| Compound | Symmetry | Case | Functional | Remark | Highest Γ-point phonon frequency [cm^-1] | lab value |
|---|---|---|---|---|---|---|
| Ba$_2$CaF$_6$ | Immm, orthorhombic | - | SevenNet-0 (machine-learned potential) | without LO-TO splitting | 313 | - |
| P$_2$Sb$_2$Ti$_3$Zr | P3m1, trigonal | - | GGA-PBEsol | without LO-TO splitting | 409 | - |
| AsGeRb | P3m1, trigonal | - | GGA-PBEsol | without LO-TO splitting | 251 | - |
| CdS$_4$TeZn$_4$ | R3m, rhombohedral | - | PET-MAD-S 1.6+D3(BJ) (machine-learned potential) | without LO-TO splitting | 347 | - |
| wurtzite mercury telluride | - | - | r²SCAN | without LO-TO splitting | 134 | HgTe (zinc blende, F-43m): highest zone-centre phonon = 116 cm⁻¹ (film, 1.5 K, resonant Raman scattering) |
| F$_3$Na$_3$O$_3$W | R3, rhombohedral | - | r²SCAN | without LO-TO splitting | 935 | - |
| Ge$_5$SiSn$_4$ | Imm2, orthorhombic | - | GGA-PBEsol | without LO-TO splitting | 344 | - |
| Pb2SnSe2Te | P-3m1 | +4.5% biaxial strain in the (10-10) plane | GGA-PBEsol | without LO-TO splitting | 133 | - |
| CrAg3Se4 | P-43m | - | GGA-PBEsol | without LO-TO splitting | 287 | - |
| BeMg$_2$O$_3$ | Cc, monoclinic | - | MACE-MPA-0 (machine-learned potential) | without LO-TO splitting | 681 | - |
| Li$_4$Sb$_2$Sr | R$\bar{3}$m, rhombohedral | sheared by +3% between the [1$\bar{1}$00] and [0001] axes | HSE | without LO-TO splitting | 393 | - |
| Ge$_2$Si$_3$ | Imma, orthorhombic | - | r²SCAN | without LO-TO splitting | 489 | - |
| BrHSTl$_2$ | P2$_1$/m, monoclinic | uniaxially strained by -2% along [100] | r²SCAN | without LO-TO splitting | 2619 | - |
| K3HCl2 | P-3m1 | +1.5% uniaxial strain along [11-20] | GGA-PBEsol | without LO-TO splitting | 608 | - |
| h-BN-type magnesium oxide | - | pressure: 4 GPa | GGA-PBEsol | without LO-TO splitting | 558 | MgO (rocksalt, Fm-3m) at ambient pressure: highest zone-centre phonon = 396.5 cm⁻¹ (single crystal, 295 K, infrared reflectance) |
| HP-bismuth oxide | P31c, trigonal | - | GGA-PBEsol | without LO-TO splitting | 539 | - |